Simulation summary

Crystal, Symmetry, System, expt., Functional, Remark, Result
(116)-oriented BaLa2Ni6B6C3 surface, I4/mmm, no spin, -, r2SCAN, -, surface energy 1.02 J/m2
LiGeSe2, P2_1/c, -, -, r2SCAN+D4, -, bulk modulus 25 GPa
(001)-oriented Na5WSbSe8 surface, I-4m2, -, -, r2SCAN+rVV10, may be polar, surface energy 0.36 J/m2
zirconium titanium silicide (ZrTi3Si4), Pmmn, (112) surface, -, RPBE, -, adsorption energy of C by RPBE 2.14 eV
vanadium oxide (V2O5), C2/m, -, "V2O5 (Pmmn): formation enthalpy -1556 kJ/mol, or -2.3033 eV/atom (298 K)", r2SCAN+rVV10, -, formation energy -2.49 eV/atom
calcium magnesium ruthenium silicide (Ca3Mg2Ru2Si2), I4/mmm, -, -, "r2SCAN+rVV10, with faces that a learned potential relaxed and DFT didn't", -, "formation energy of a 5 nm particle, from slabs that a learned potential relaxed and DFT didn't -0.270 eV per atom"
Mg-Cu-Zn compound Mg2CuZn3, R-3m, -, -, r2SCAN, -, formation energy -0.20 eV/atom
L12 VAl3, -, -, -, r2SCAN, -, volume 15.0 Å³/atom
cesium gadolinium zinc selenide (CsGdZnSe3), Cmcm, "(010) surface, another cut", -, r2SCAN+rVV10, -, surface energy 0.47 J/m2
chromium molybdenum oxide (Cr3Mo2O12), Pbcn, -, -, r2SCAN, -, net magnetic moment 0.00 μB/atom
InAl2Sb3, Imm2, -, -, r2SCAN+rVV10, -, formation energy -0.22 eV/atom
CdIn4Sb4Se, R3m, -, -, r2SCAN+rVV10, -, shear modulus 21 GPa; Young's modulus 54 GPa
(20-1)-oriented PaOI3 surface, C2/m, -, -, r2SCAN+rVV10, -, surface energy 0.11 J/m2
Zr6C5O, C2/m, -, -, r2SCAN, -, formation energy -1.38 eV/atom
lutetium silver selenide (LuAgSe2), Pnma, (011) surface, -, r2SCAN, -, surface energy 0.53 J/m2
Li3Hf2ZrIr3Si3, P3m1, -, -, r2SCAN, -, formation energy -0.88 eV/atom
hafnium nitride (HfN), P6_3/mmc, -, "HfN (Fm-3m): density 14 g/cm³ (theoretical density); HfN (NaCl type, Fm-3m): cohesive energy 7.99 eV per atom", r2SCAN, -, density 13.55 g/cm³; cohesive energy 7.34 eV/atom; states at Fermi level 0.167 per eV per atom
TlMoS2, P63/mmc, -, -, r2SCAN+rVV10, -, formation energy -0.70 eV/atom
magnesium fluoride (MgF2), P-3m1, (0001) surface, -, r2SCAN+rVV10, -, ionization energy 10.07 eV
lithium nickel hydride (LiNi2H3), I4/mmm, (001) surface, -, r2SCAN, "on the NiH side of (001), next to Ni", barrier to splitting gaseous H2 in r2SCAN 0.14 eV; barrier to splitting adsorbed H2 in r2SCAN 0.32 eV; transition-state energy for splitting H2 in r2SCAN 0.14 eV; energy of H2's fragments side by side in r2SCAN -0.27 eV
W2Re3O2N8H5, Cm, -, -, HSE06, -, calculated least direct gap 2.32 eV
Hg2(S2)(SO4), C2, -, -, HSE06, -, calculated band gap 2.81 eV
ZrTiSi4, Amm2, -, -, r2SCAN, -, volume 15.5 Å³/atom
cesium cadmium selenide (Cs2CdSe2), Ibam, "neutral missing Cd atom, Cd-rich", -, r2SCAN+rVV10, -, formation energy 3.23 eV
MgCO3, Pnma, -, MgCO3 (R-3c): volume 9.32 Å³/atom (diffraction), r2SCAN+rVV10, -, volume 9.4 Å³/atom
SrLaCo2N2, P42/nnm, -, -, r2SCAN, -, shear modulus 49 GPa; Young's modulus 129 GPa
(14-50)-oriented Si2AsH4 surface, R-3, -, -, r2SCAN, -, surface energy 0.18 J/m2
strontium magnesium ruthenium oxide (Sr3Mg2RuO3), P4/nmm, -, -, r2SCAN+rVV10, -, net magnetic moment 0.00 μB/atom
barium lanthanum nitride (Ba2LaN2), R-3m, -, -, r2SCAN, -, "barrier to sliding 0.05 meV/Å²; barrier to sliding, at the harder gap if there are two 0.05 meV/Å²"
Ca3Cd2O5, C2/m, -, -, r2SCAN+rVV10, -, volume 13.3 Å³/atom
Pr2Ti3O8Cl2, Pbcn, -, -, r2SCAN, -, density 4.74 g/cm³; energy above competing phases -10 meV/atom
vaterite-type YBO3, C2/c, -, -, r2SCAN, -, shear modulus 102 GPa; Young's modulus 257 GPa